First-principles data

| Crystal | Space group | System | Functional | ΔH_f [eV per atom] | expt. |
|---|---|---|---|---|---|
| magnesium zinc sulfide MgZnS2 | Pna2_1, orthorhombic | - | hybrid DFT (HSE06) | -1.3 | - |
| ScFe48Sn15 | Fmm2 | - | DFT (r2SCAN) | 0.1 | - |
| titanium niobium molybdenum oxide Ti6Nb17MoO36 | P1, triclinic | - | r2SCAN+U | -2.8 | - |
| PbFCl-type LaSF | - | - | r2SCAN+rVV10 | -3.5 | - |
| cobalt iron titanium sulfide CoFeTi4S8 | P-1, triclinic | - | DFT (r2SCAN) | -1.3 | - |
| LaIn3 | Pm-3m | - | DFT (r2SCAN) | -0.6 | formation enthalpy -209 kJ/mol (AuCu3 type, 298 K, calorimetry) |
| magnesium mercury sulfide Mg4HgS5 | Cmc2_1, orthorhombic | - | hybrid DFT (HSE06) | -1.3 | - |
| ScCo2Ga3 | Cmcm | - | r2SCAN+rVV10 | -0.4 | - |
| lithium iron phosphide LiFeP | P4/nmm, tetragonal | - | DFT (r2SCAN) | -0.6 | - |
| W3Si4 | I4/mmm | - | DFT (LDA) | -0.4 | - |
| L10 PtZn | P4/mmm | - | DFT (r2SCAN) | -0.6 | - |
| orthorhombic SrPbO3 | - | - | r2SCAN+rVV10 | -2.0 | formation enthalpy -949.4 kJ/mol (powder, 298.15 K, isoperibol solution calorimetry in 6M HCl) |
| hafnium aluminum germanide HfAl2Ge | I4/mmm, tetragonal | - | r2SCAN+rVV10 | -0.4 | - |
| Ta-W compound TaW3 | Fm-3m, cubic | - | DFT (r2SCAN) | -0.1 | - |
| Ce-Pd-Ga compound Ce2PdGa7 | P4mm, tetragonal | - | DFT (r2SCAN) | -0.7 | - |
| BaZnAsF | P4/nmm | - | r2SCAN+rVV10 | -2.1 | - |
| aragonite-type PrBO3 | - | - | DFT (r2SCAN) | -3.3 | - |
| vanadium molybdenum oxide V3MoO6 | R3, rhombohedral | - | r2SCAN+U+rVV10 | -2.4 | - |
| manganese vanadium oxide Mn2V3O8 | C2/m, monoclinic | - | DFT (r2SCAN) | -2.4 | - |
| tantalum telluride TaTe5 | Cmcm, orthorhombic | - | r2SCAN+rVV10 | -0.2 | - |
| Sc-Ni compound ScNi31 | I4/mmm, tetragonal | - | DFT (r2SCAN) | 0.0 | - |
| Au1 Na1 O6 Se2 | P-1, triclinic | - | hybrid DFT (HSE06) | -0.8 | - |
| calcium yttrium oxide CaY2O4 | Fd-3m, cubic | - | hybrid DFT (HSE06) | -3.5 | - |
| mercury cadmium telluride HgCd4Te5 | R3m, rhombohedral | - | r2SCAN+rVV10 | -0.4 | - |
| Pd8Pt7TiF48 | R-3 | - | r2SCAN0 | -1.8 | - |
| Zr-Co-Zn compound Zr2Co2Zn | P4/mbm, tetragonal | - | DFT (r2SCAN) | -0.2 | - |
| molybdenum nitride Mo54N | P-4m2, tetragonal | nonmagnetic calculation | DFT (r2SCAN) | 0.0 | - |
| yttrium aluminum ruthenium oxide Y16Al15RuO48 | P-1, triclinic | - | r2SCAN0 | -3.6 | - |
| barium lanthanum bismuth fluoride Ba3La8BiF32 | P1, triclinic | - | PBE0 | -4.1 | - |
| YbB2 | P6/mmm | - | DFT (r2SCAN) | -0.5 | - |
| Sc-Rh-Cu compound Sc4Rh3Cu | Im-3m, cubic | - | DFT (r2SCAN) | -0.9 | - |
| Zr2Ti2C3 | R-3m | - | DFT (r2SCAN) | -0.8 | - |